Calculations on RuV2C (P63/mmc) with r2SCAN meta-GGA yield a ρ(300 K) for 8 nm × 8 nm wire (r2SCAN, SOC-corrected where applicable) of 40.0 μΩ·cm, an electron Drude lifetime τD at room temperature from r2SCAN, with spin–orbit correction if any of 6.3 fs, an electrical resistivity due to phonon scattering at 77 K in the Ziman approximation, using r2SCAN with any correction for spin-orbit interaction of 4.62 μΩ·cm, a plasma energy ħω_p (r2SCAN) of 4.74 eV, a d ln ρe-ph/dT at room temperature (r2SCAN, SOC-corrected where applicable) of 0.381 % per K and a ρ_max/ρ_min over directions (r2SCAN, SOC-corrected where applicable) of 1.33.
With r2SCAN meta-GGA, we obtain for the (0001) surface of Hf6ON (R-3) a surface energy of 1.99 J m⁻².
With r2SCAN meta-GGA, we obtain for trigonal lithium niobate (remark: without LO-TO splitting) a highest phonon wavenumber at q = 0 (without LO–TO splitting) of 889 cm^-1. When LiNbO3 (R-3) is measured, the highest zone-centre phonon is 738 cm⁻¹ (powder, Raman scattering).
With r2SCAN meta-GGA, we obtain for the (11-26) surface of Li3PrS3 (R-3) a surface energy of 0.51 J m⁻².